DFT results

Formula	Space group	System	Theory	Remark	Result	experiment
Zr$_{4}$GaB	P4/mcc	-	DFT-LDA	-	density of states within about 0.4 eV of the Fermi level 1.040 states/eV per atom	-
Ti6IrGe2	P-62m	neutral Ti vacancy (14-fold site), 27-atom cell	DFT (PBEsol)	-	density of states within about 0.4 eV of the Fermi level 1.036 states/eV per atom	-
HfZrCS	R3m	neutral zirconium-on-hafnium antisite defect (Zr$_{\mathrm{Hf}}$), 28-atom supercell	HISS+SOC	doubtful	density of states within about 0.4 eV of the Fermi level 0.125 states/eV per atom	-
TiMo$_{3}$N$_{4}$	P6$_{3}$/mmc	oxygen on the nitrogen site (O$_{\mathrm{N}}$) (next to 6 Mo), 1 out of 16	hybrid DFT (HSE06)	-	density of states within about 0.4 eV of the Fermi level 0.392 states/eV per atom	-
SnGe$_{4}$Si	Pm	-	r2SCAN+rVV10	-	density of states within about 0.4 eV of the Fermi level 0.045 states/eV per atom	-
Pt$_{2}$In$_{3}$	P$\bar{3}$m1	iron on the indium site (Fe$_{\mathrm{In}}$) (6-fold site), 11.1% Fe doping	hybrid DFT (HSE06)	-	density of states within about 0.4 eV of the Fermi level 0.251 states/eV per atom; spin polarisation near the Fermi level -17.08 %; net spin moment of the cell 3.658 μB; largest spin moment on one atom 3.571 μB	-
indium monobismuthide	P4/nmm	silicon on the bismuth site (Si$_{\mathrm{Bi}}$), 12.5% Si doping	DFT (PBEsol)	-	density of states within about 0.4 eV of the Fermi level 0.430 states/eV per atom	-
FeBi$_{2}$	I4/mcm	cadmium on the bismuth site (Cd$_{\mathrm{Bi}}$), 1 out of 16	DFT (PBEsol)	-	density of states within about 0.4 eV of the Fermi level 0.894 states/eV per atom; spin polarisation near the Fermi level -53.26 %; largest spin moment on one atom 2.465 μB	-
Ti$_{8}$MoSi$_{3}$C$_{3}$	P1	closely spaced dopants	DFT (PBEsol)	-	density of states within about 0.4 eV of the Fermi level 0.545 states/eV per atom	-
TiVZn$_{6}$	P$\bar{6}$m2	neutral zinc vacancy (Vac$_{\mathrm{Zn}}$) (site 2 of 2), 24-atom supercell	hybrid DFT (HSE06)	-	density of states within about 0.4 eV of the Fermi level 0.387 states/eV per atom; spin polarisation near the Fermi level 11.06 %; net spin moment of the cell 6.841 μB; largest spin moment on one atom 2.708 μB	-
Ca$_{3}$Rh$_{8}$In	R3m	palladium on the rhodium site (Pd$_{\mathrm{Rh}}$) (site 2 of 4), 1 out of 32	DFT (r2SCAN)	-	density of states within about 0.4 eV of the Fermi level 0.917 states/eV per atom	-
Ga3N2As	P3m1	neutral As vacancy (site 1 of 2), 36-atom cell	DFT (r2SCAN)	-	density of states within about 0.4 eV of the Fermi level 0.056 states/eV per atom	-
Ca$_{2}$Zn$_{3}$Al	P6$_{3}$/mmc	-	DFT-LDA	-	density of states within about 0.4 eV of the Fermi level 0.412 states/eV per atom	-
Pd$_{12}$AuSn$_{3}$	P4/mmm	platinum on the palladium site (Pt$_{\mathrm{Pd}}$) (site 2 of 5), 1 out of 24	SG4	-	density of states within about 0.4 eV of the Fermi level 0.751 states/eV per atom	-
ZrTi$_{6}$Ge$_{4}$	C2/m	silicon on the germanium site (Si$_{\mathrm{Ge}}$) (10-fold site), 1 out of 12	N12	-	density of states within about 0.4 eV of the Fermi level 1.015 states/eV per atom	-
Co2FeSi	Pm-3m	-	WC	-	density of states within about 0.4 eV of the Fermi level 0.823 states/eV per atom; spin polarisation near the Fermi level -53.84 %; largest spin moment on one atom 2.832 μB	Co2FeSi (L2_1 full Heusler, Fm-3m): ordered moment 2.6 μB (for Fe, 300 K, XMCD at L2)
SrLa$_{2}$Ni$_{9}$	R$\bar{3}$m	neutral strontium-on-lanthanum antisite defect (Sr$_{\mathrm{La}}$), 36-atom supercell	BEEF-vdW	-	density of states within about 0.4 eV of the Fermi level 0.899 states/eV per atom; spin polarisation near the Fermi level -19.35 %; largest spin moment on one atom 0.249 μB	-
D019 MoCo$_{3}$	-	rhodium on the cobalt site (Rh$_{\mathrm{Co}}$), 1 out of 18	DFT (PBEsol)	-	density of states within about 0.4 eV of the Fermi level 0.905 states/eV per atom; spin polarisation near the Fermi level -1.35 %; net spin moment of the cell 4.636 μB; largest spin moment on one atom 0.395 μB	-
Zr2InAl	P4/mmm	neutral Al-on-In antisite, 32-atom cell	DFT (r2SCAN)	doubtful: the average over energy may be far from the value at the Fermi level itself, and can even change the other way	density of states within about 0.4 eV of the Fermi level 0.632 states/eV per atom	-
Mn$_{2}$Ni$_{3}$	C2/m	-	BEEF-vdW	-	density of states within about 0.4 eV of the Fermi level 1.710 states/eV per atom; spin polarisation near the Fermi level -1.20 %; largest spin moment on one atom 0.120 μB	-
Y$_{4}$BiTe$_{3}$	Cmmm	-	OFR2	-	density of states within about 0.4 eV of the Fermi level 0.519 states/eV per atom	-
LaY3Sb3Bi	Immm	-	DFT (r2SCAN)	doubtful: the average over energy may be far from the value at the Fermi level itself, and can even change the other way	density of states within about 0.4 eV of the Fermi level 0.122 states/eV per atom	-
WC-type tungsten mononitride	-	cobalt on the tungsten site (Co$_{\mathrm{W}}$), 1 out of 18	DFT (r2SCAN)	-	density of states within about 0.4 eV of the Fermi level 0.444 states/eV per atom	-
Ba$_{2}$Ti$_{5}$O$_{9}$	P4/mmm	-	WC	-	density of states within about 0.4 eV of the Fermi level 0.349 states/eV per atom	-